1. cubic AgCsFr2F6 (space group Fm-3m): LDA (remark: doubtful: it includes the strain energy of another functional's geometry) energy of formation -2.2 eV/atom
2. Hf4SbC2As (space group P-6m2): MACE-MPA-0 (machine-learned potential) lowest optical phonon at the zone centre (negative if imaginary) 58.86 cm⁻¹
3. rhombohedral BiGaMg2O6 (space group R3): SevenNet-l3i5 (machine-learned potential) volume 11 Å³/atom
4. orthorhombic GaAl2BAs4 (space group Pmm2): r2SCAN+rVV10 mean electron mass 0.21 m_e
5. orthorhombic Hf2SiGeO8 (space group C222): r2SCAN+D3(BJ) mean electron mass 0.60 m_e
6. rhombohedral Zn3MgTe4 (space group R3m): AM05 calculated band gap 1.3 eV; vs experimental value: Zn3MgTe4 (alloy, F-43m): band gap = 2.4 eV (UV-vis-NIR transmittance)
7. monoclinic Cd2PbRb2Se4 (space group C2/m), uniaxial [010] strain of +1%: WC energy relative to the unstrained cell 0.417 meV/atom, uniaxial stress, positive in tension 0.442 GPa
8. Zr2AlSi2 (space group C2/c): PBEsol lowest optical phonon at the zone centre (negative if imaginary) 131.2 cm⁻¹, electron-phonon coupling constant λ 0.371, electrons' mean free path at 300 K 6.230 nm
9. Ga2BP3 (space group P3m1), -1.5% biaxial strain in the (0001) plane: PBEsol lowest optical phonon at the zone centre (negative if imaginary) 73.99 cm⁻¹, mean lattice thermal conductivity at 300 K 37.09 W/(m K), lattice thermal conductivity across the c axis at 300 K 37.45 W/(m K), lattice thermal conductivity along the c axis at 300 K 36.38 W/(m K), mean lattice thermal conductivity at 300 K with a single isotope of each element 39.14 W/(m K)
10. tetragonal AlGaPSb (space group P-4m2): HSE06 calculated smallest direct gap 1.033 eV
11. Mg2Cd3Se5 (space group R-3m): optB88-vdW calculated smallest direct gap 0.635 eV
12. trigonal AlGa2In3P6 (space group P3m1): PBEsol (remark: doubtful) mean electronic relative permittivity 10.31, mean lattice thermal conductivity at 300 K 25.29 W/(m K), lattice thermal conductivity across the c axis at 300 K 29.63 W/(m K), lattice thermal conductivity along the c axis at 300 K 16.62 W/(m K), mean lattice thermal conductivity at 300 K with a single isotope of each element 25.64 W/(m K), long-wavelength refractive index (mean over directions) 3.212
13. orthorhombic LiRbBr2 (space group Immm), at 1.5 GPa: r2SCAN+D3(BJ)-ATM calculated band gap 5.0 eV
14. monoclinic Ag2PdNiO4 (space group P2/m), biaxially strained by +2% in the (001) plane, cell otherwise fixed: PBEsol (remark: without LO-TO splitting) top optical phonon 601 cm-1
15. Pb2CdI6 (space group P-31m): PET-OMAD-S+D3(BJ) (machine-learned potential) volume 36 Å³/atom
16. trigonal TiHf2Se3Te3 (space group P3m1), uniaxial [11-20] strain of +1.5%: v2-sregTM density of states within about 0.2 eV of the Fermi level 0.242 states/eV per atom